DFT results

ordered Sn0.6Ge0.4Te2 in P-3m1
functional: r²SCAN+rVV10
remark: doubtful: it relaxed to a cell whose proportions differ from the given one's by over 8%
volume: 30.0 Å³ per atom

ZrHf5Mg3 in Cm
functional: r²SCAN
volume: 22.7 Å³ per atom

yttrium orthoaluminate in Pnma
functional: rMS-RPBEl
volume: 10.4 Å³ per atom
lab value: YAlO3 (P63/mmc): volume 12.34 Å³/atom (diffraction)

PtPdNa4H4 in Cmmm
functional: mBEEF
volume: 14.1 Å³ per atom